formula	space group	case	functional	remark	result	experimental value
rutile ZnF2	P42/mnm	-	DFT (PBEsol)	-	atomic volume 11.6 Å³/atom	volume 11.56 Å³/atom (diffraction)
ordered Ga0.5Al0.5N	P3m1, trigonal	ε_biax = -0.75% in the (11-20) plane	PET-OMat-S (machine-learned potential)	-	atomic volume 11.1 Å³/atom	-
ReSSe	R3m	-	DFT-LDA	-	density of states N(E) averaged over approximately E_F ± 0.2 eV 0.704 states/eV per atom; Fermi-surface average of v_F 3.471 10⁵ m/s	-
MgAu2	Fd-3m, cubic	-	DFT (PBEsol)	-	formation energy -0.33 eV atom⁻¹	-
ordered Ge0.2Si0.8	R-3m, rhombohedral	-	TPSS	doubtful: it includes the strain energy of another functional's geometry	formation energy 0.02 eV atom⁻¹	-
Pd3Ni4Ge4Si	I4mm	+2% biaxial strain in the (001) plane	DFT (r2SCAN)	-	(001) out-of-plane strain -1.657 %	-
WMo3Se2Te6	P3m1, trigonal	uniaxially strained by +1.5% along [0001], zero transverse strain	rVV10	-	mean nearest-neighbour distance 2.707 Å; shortest W nearest-neighbour distance 2.607 Å; distance from W to its farthest first-shell neighbor 2.767 Å	-
BaSrTi2O6	P4mm, tetragonal	ε_biax = +1% in the (110) plane	DFT (PBEsol)	-	E(ε) − E(0) 2.046 meV atom⁻¹; mean in-plane stress σ_∥ (positive = tensile) 2.776 GPa	-